TaMoSe4 (space group P-6m2) by LDA → N(E) within ~0.2 eV of E_F 0.443 states/eV per atom
SnHf3C2Ge2 (space group P3m1) by PBE → N(E) within ~0.2 eV of E_F 0.448 states/eV per atom
B20 MnSi by WC → N(E) within ~0.2 eV of E_F 0.715 states/eV per atom, spin polarisation near the Fermi level -28.59 %, largest single-site spin moment (m_max) 0.874 μ_B [expt.: ordered moment = 0.4 μB (B20, for Mn, approximate, low-temperature helical phase)]
LiNi3Cu3Sn (space group Amm2), -2.4% biaxial strain in the (100) plane by r2SCAN → N(E) within ~0.2 eV of E_F 0.446 states/eV per atom, elastic strain energy 13.35 meV per atom, average in-plane stress (σ_xx + σ_yy)/2 (tensile > 0) -7.641 GPa
TaMoS4, sheet, +4.5% biaxial strain in its plane by PBE → N(E) within ~0.2 eV of E_F 0.393 states/eV per atom, elastic strain energy 55.93 meV per atom, avg. in-plane σ_2D (tension > 0) 5.891 N/m
TiTa2Si6 (space group C222), -3% uniaxial strain along [010], other dimensions held by PW91 → N(E) within ~0.2 eV of E_F 0.233 states/eV per atom
bcc Co by r2SCAN → N(E) within ~0.2 eV of E_F 0.939 states/eV per atom, average Fermi velocity 5.011 10⁵ m/s, spin polarisation near the Fermi level -72.01 %, largest single-site spin moment (m_max) 2.000 μ_B [expt.: Co (Im-3m): ordered moment = 1.7 μB (film, for Co)]
CdSnAs2 (space group P3m1), at 2 GPa by PBE → N(E) within ~0.2 eV of E_F 0.184 states/eV per atom, average Fermi velocity 3.264 10⁵ m/s
lithium niobate-type TiFeO3 by PBEsol (remark: doubtful) → N(E) within ~0.2 eV of E_F 0.466 states/eV per atom, spin polarisation near the Fermi level -100 %
Ni3HgC (space group Pm-3m) by r2SCAN → N(E) within ~0.2 eV of E_F 0.753 states/eV per atom
SiPd (space group F-43m) by r2SCAN → N(E) within ~0.2 eV of E_F 0.420 states/eV per atom, average Fermi velocity 10.17 10⁵ m/s, elastic tensor component C11 98.54 GPa, elastic tensor component C12 107.9 GPa, elastic tensor component C44 -11.01 GPa
Nb3Mo3Al2 (space group R32), -1% biaxial strain in the (0001) plane by PBE → N(E) within ~0.2 eV of E_F 0.951 states/eV per atom, elastic strain energy 3.047 meV per atom, average in-plane stress (σ_xx + σ_yy)/2 (tensile > 0) -2.936 GPa
Ti3Ni2Al4 (space group C222), on the lattice of W3Ni2Al4 by LDA → N(E) within ~0.2 eV of E_F 0.958 states/eV per atom
Nb3MoN4 (space group Pmm2), +4.5% uniaxial strain along [010], other dimensions held by optB88-vdW → N(E) within ~0.2 eV of E_F 0.317 states/eV per atom
Co2CuAl3 (space group C2/m), -3.6% biaxial strain in the (001) plane by PBE → N(E) within ~0.2 eV of E_F 0.607 states/eV per atom, spin polarisation near the Fermi level -23.23 %, largest single-site spin moment (m_max) 0.516 μ_B, elastic strain energy 28.29 meV per atom, average in-plane stress (σ_xx + σ_yy)/2 (tensile > 0) -9.906 GPa
CoAuAl3 (space group P3m1), -2% uniaxial strain along [0001] by LDA → N(E) within ~0.2 eV of E_F 0.235 states/eV per atom, elastic strain energy 5.118 meV per atom, stress along the uniaxial loading direction (positive for tension) -5.574 GPa
ReSSe, sheet by r2SCAN → N(E) within ~0.2 eV of E_F 0.558 states/eV per atom
PbSn (space group R-3m) by PBE → N(E) within ~0.2 eV of E_F 0.541 states/eV per atom, average Fermi velocity 12.65 10⁵ m/s, relative total energy (I-4m2 phase taken as zero) -63.52 meV per atom
tetragonal BaFe2As2 (space group I4/mmm), -0.75% biaxial strain in the (110) plane by PBE (remark: doubtful) → N(E) within ~0.2 eV of E_F 0.629 states/eV per atom, elastic strain energy 1.197 meV per atom, average in-plane stress (σ_xx + σ_yy)/2 (tensile > 0) -1.212 GPa
NbRhCoAg (space group Pmmm) by LDA → N(E) within ~0.2 eV of E_F 0.242 states/eV per atom, average Fermi velocity 3.788 10⁵ m/s
CoNiAl (space group I4mm) by PBE → N(E) within ~0.2 eV of E_F 1.377 states/eV per atom, average Fermi velocity 1.827 10⁵ m/s, spin polarisation near the Fermi level -58.56 %, largest single-site spin moment (m_max) 0.706 μ_B
FePtPd2 (space group Fm-3m) by PBE → N(E) within ~0.2 eV of E_F 0.760 states/eV per atom, average Fermi velocity 3.033 10⁵ m/s, spin polarisation near the Fermi level -25.98 %, largest single-site spin moment (m_max) 3.358 μ_B
TiTaNb2Co4 (space group Amm2), +1.6% uniaxial strain along [001], other dimensions held by PBEsol → N(E) within ~0.2 eV of E_F 0.959 states/eV per atom, elastic strain energy 2.777 meV per atom, stress along the uniaxial loading direction (positive for tension) 4.493 GPa
PtPd2Ni (space group Pmm2) by optB88-vdW → N(E) within ~0.2 eV of E_F 1.575 states/eV per atom, average Fermi velocity 2.485 10⁵ m/s, spin polarisation near the Fermi level -46.25 %, largest single-site spin moment (m_max) 0.847 μ_B